SevenNet-l3i5 (machine-learned potential) predicts that rhombohedral Ga$_{4}$Al$_{3}$P$_{3}$Sb$_{4}$ (R3m) (sheared by +6.75% between the [0001] and [1$\bar{1}$00] axes) (remark: without LO-TO splitting) has an ω$_{max}$(Γ) of 388 cm^-1.
DFT-LDA predicts that PbHgSe2 (R3m) (remark: without LO-TO splitting) has an ω$_{max}$(Γ) of 180 cm^-1.
PET-OMAD-S (machine-learned potential) predicts that hexagonal intermetallic Ca$_{3}$CuAl$_{3}$Sn$_{2}$ (P$\bar{6}$2m) (remark: without LO-TO splitting) has an ω$_{max}$(Γ) of 302 cm^-1.
r2SCAN meta-GGA predicts that tetragonal Zr$_{2}$Ge (zirconium germanide) (I4/mcm) (remark: without LO-TO splitting) has an ω$_{max}$(Γ) of 258 cm^-1.
HISS gives tetragonal CaGeN (P4/nmm) (+3% [001] uniaxial strain) (remark: without LO-TO splitting) an ω$_{max}$(Γ) of 744 cm^-1.
PET-OMAD-S (machine-learned potential) gives monoclinic AuAlS$_{2}$ (gold aluminum sulfide) (C2) (remark: without LO-TO splitting) an ω$_{max}$(Γ) of 447 cm^-1.
DFT (PBEsol) gives triclinic CdHg$_{5}$S$_{2}$Se$_{4}$ (P1) (+1% (001) biaxial strain) (remark: without LO-TO splitting) an ω$_{max}$(Γ) of 260 cm^-1.
Experiment gives unstrained HgSe (F-43m) a highest zone-centre phonon of 132 cm⁻¹ (far-infrared reflectivity). PBEsol+D3 predicts that zincblende mercury selenide (-2% (110) biaxial strain) (remark: without LO-TO splitting) has an ω$_{max}$(Γ) of 147 cm^-1.
MACE-MPA-0 (machine-learned potential) predicts that SiGe3 (R3m) (+1.5% biaxial strain in the (0001) plane) (remark: without LO-TO splitting) has an ω$_{max}$(Γ) of 330 cm^-1.
HSE06 hybrid DFT predicts that LaAgOSe (P4/nmm) (-1% uniaxial strain along [001]) (remark: without LO-TO splitting) has an ω$_{max}$(Γ) of 439 cm^-1.
r2SCAN meta-GGA gives MnRh2Al3 (P4/mmm) (+3% biaxial strain in the (110) plane, other dimensions held) (remark: without LO-TO splitting) an ω$_{max}$(Γ) of 367 cm^-1.
r2SCAN meta-GGA gives tetragonal ScGe$_{2}$TaO$_{8}$ (I$\bar{4}$m2) (remark: without LO-TO splitting) an ω$_{max}$(Γ) of 938 cm^-1.
When Si0.75Ge0.25 (diamond-type random alloy, Fd-3m) is measured, the highest zone-centre phonon is 502 cm⁻¹ (film, 300 K, Raman scattering). DFT (PBEsol) predicts that tetragonal GeSi$_{3}$ (I$\bar{4}$2d) (-3% [100] uniaxial strain) (remark: without LO-TO splitting) has an ω$_{max}$(Γ) of 497 cm^-1.
WC predicts that PbHg3Te4 (P-43m) (remark: without LO-TO splitting) has an ω$_{max}$(Γ) of 121 cm^-1.
PET-OMat-S+D3(BJ) (machine-learned potential) predicts that tetragonal ZrPbO$_{4}$ (zirconium lead oxide) (I$\bar{4}$m2) (remark: without LO-TO splitting) has an ω$_{max}$(Γ) of 643 cm^-1.
HSE06 hybrid DFT gives tetragonal MgCuZn$_{2}$Se$_{4}$ (magnesium copper zinc selenide) (I$\bar{4}$2m) (remark: without LO-TO splitting) an ω$_{max}$(Γ) of 273 cm^-1.